Compound  Symmetry  Case  lab value  Functional  Remark  Result
Cd2 S3 Se1 Zn2  P3m1  -  -  SevenNet-l3i5 (machine-learned potential)  -  ΔE$_{f}$ -0.67 eV/atom
Se4 Sn1 Zr1  -  isolated sheet, both in-plane lattice constants changed by -1.6%  -  PET-OMAD-S (machine-learned potential)  -  ΔE vs. the undeformed cell 4.656 meV atom⁻¹; avg. in-plane σ$_{2D}$ (tension > 0) -1.158 N/m
Co2 Ga1 Sn1  P4/mmm  at 9 GPa  -  LDA  -  avg. Fermi velocity v$_{F}$ 4.326 10⁵ m/s; highest spin magnetic moment among all atomic sites 0.684 Bohr magnetons
Hf4 S5 Se3  -  isolated sheet, both in-plane lattice constants changed by +1.2%  -  RPBE  -  electron affinity χ 4.97 eV
Mo1 Sn1 Te4  P2/m  -  -  optB88-vdW  -  electronic density of states near the Fermi level (within about 0.2 eV) 0.674 states/eV per atom; Voigt–Reuss–Hill shear modulus 17.71 GPa; polycrystalline Young's modulus (Hill) 45.17 GPa; isotropic Poisson ratio (VRH) 0.275
Al1 Ga2 In1 Se4  P3m1  ε$_{biax}$ = +1% in the (0001) plane  -  PBE+D3(BJ)  doubtful  m$_{e}$* 0.11 mₑ
Co1 Fe1 Pt1  I4mm  -  -  MACE-MPA-0 (machine-learned potential)  doubtful: it relaxed to a cell whose proportions differ from the given one's by over 8%  stiffness matrix element C44 105.9 GPa; isotropic Poisson ratio (VRH) 0.315; longitudinal wave velocity of the polycrystalline aggregate 4.849 km s⁻¹; transverse acoustic velocity v$_{T}$ in polycrystalline form 2.520 km s⁻¹; Debye temperature from elastic constants 355.9 K
Br1 I1 K2  P4/mmm  -  -  LDA  without LO-TO splitting  maximum zone-center phonon frequency (no LO-TO splitting) 156 cm^-1
Ga1 In2 Te3  -  isolated sheet  -  PBEsol  -  electron affinity χ 3.84 eV
Al1 In3 O6  R3  -2.4% axial strain in the [0001] direction  -  PBEsol  -  hole effective mass (harmonic mean over directions) 2.743 mₑ
Ge3Bi2Te6  R3m  +0.5% biaxial strain in the (0001) plane  -  r²SCAN+rVV10  -  relative change in the (0001) interplanar spacing -0.593 %
ScTaO4  I41md  -  -  LAK  -  m$_{e}$* 0.97 mₑ
ZrMn2  Fd-3m  on the lattice of ZrV2  -  PW91  -  magnetic moment 0.73 μB/atom
Mo (molybdenum)  P6$_{3}$/mmc  -  -  MEAM (force field)  doubtful: it relaxed to a cell whose proportions differ from the given one's by over 8%  ΔE vs. BCC 119.9 meV atom⁻¹
Nb3 S4 Se4 Ta1  P3m1  ε$_{biax}$ = +1.2% in the (0001) plane  -  PBE+D3(BJ)  doubtful: the average over energy may be far from the value at the Fermi level itself, and can even change the other way  electronic density of states near the Fermi level (within about 0.4 eV) 0.687 states/eV per atom
2H-gold  -  ε$_{biax}$ = +1.6% in the (11$\bar{2}$0) plane  -  PBE+D3  without LO-TO splitting  maximum zone-center phonon frequency (no LO-TO splitting) 138 cm^-1
YNbC2  R-3m  -  -  PBEsol  -  cell volume per atom 12.9 Å³ per atom
Ca1 Mn1 Si1  P4/nmm  -  ordered moment 3.27 μB (powder, for Mn, neutron diffraction)  LDA  -  electronic density of states near the Fermi level (within about 0.2 eV) 0.759 states/eV per atom; spin polarization near E$_{F}$ -4.83 %; highest spin magnetic moment among all atomic sites 1.879 Bohr magnetons
Mo2SSe2Te  P3m1  +1.5% biaxial strain in the (0001) plane, other dimensions held  -  PBE+D3(BJ)  -  nearest-neighbor distance averaged over all atoms 2.532 Å; shortest S–neighbor distance in the first coordination shell 2.426 Å; d$_{max}$ from S to its first coordination shell 2.426 Å
Li1 P1 Se2  Cc  constrained to the LiAsSe$_{2}$ lattice  -  PBE+D3  doubtful  m$_{e}$* 0.38 mₑ
Mo4 S1 Se7  P3m1  -  -  HSE06@PBE  -  calculated smallest direct gap 1.350 eV
Mg2GeSiO6  Cc  +2.4% biaxial strain in the (010) plane, other dimensions held  -  r2SCAN  -  calculated smallest direct gap 4.038 eV
Ag4PdAuSn2  Pm  -  -  TPSS  -  electronic density of states near the Fermi level (within about 0.2 eV) 0.308 states/eV per atom
Cu1 Ga1 S1 Se1  I2$_{1}$2$_{1}$2$_{1}$  -  -  SevenNet-0 (machine-learned potential)  -  cell volume per atom 20.7 Å³ per atom
Co5 Ge3 Ni2 Si1  P$\bar{6}$m2  at 3 GPa  -  PBEsol  -  magnetic moment 0.18 μB/atom
Hf1 Mo1 O6 Pb1  F$\bar{4}$3m  -  -  PBE0@PBE  -  calculated E$_{gap}$ 3.74 eV
Ba2 O9 Sn1 Sr1 Zr2  P3m1  at 12 GPa  -  PET-OMat-S+D3(BJ) (machine-learned potential)  -  cell volume per atom 13.6 Å³ per atom
Ag10Cu2Sn3Sb  Pm  +0.8% uniaxial strain along [010]  -  r2SCAN  -  unit cell dimension a 6.000 Å; unit cell dimension b 4.745 Å; c-axis lattice parameter 10.25 Å; crystal density 9.584 g cm⁻³; nearest-neighbor distance averaged over all atoms 2.868 Å; shortest Sn–neighbor distance in the first coordination shell 2.819 Å
C1 Ge1 Sn2  R3m  -  -  PET-OMAD-S (machine-learned potential)  -  bulk modulus K 73 GPa
Pb1 Si3 Sn6  Cm  -1.5% axial strain in the [100] direction  -  PBEsol  -  cell volume per atom 30.1 Å³ per atom
Ca1 Fe1 H6 Mg1  F$\bar{4}$3m  -  -  PBEsol  -  Voigt–Reuss–Hill shear modulus 51.15 GPa; polycrystalline Young's modulus (Hill) 124.0 GPa; stiffness matrix element C11 154.2 GPa; stiffness matrix element C12 30.43 GPa; stiffness matrix element C44 45.02 GPa
Al1 O4 Sc1 Zn1  R3m  ε$_{biax}$ = -3% in the (0001) plane  -  PET-MAD-S 1.6 (machine-learned potential)  -  ΔE vs. the undeformed cell 20.14 meV atom⁻¹; mean in-plane stress (negative in compression) -10.71 GPa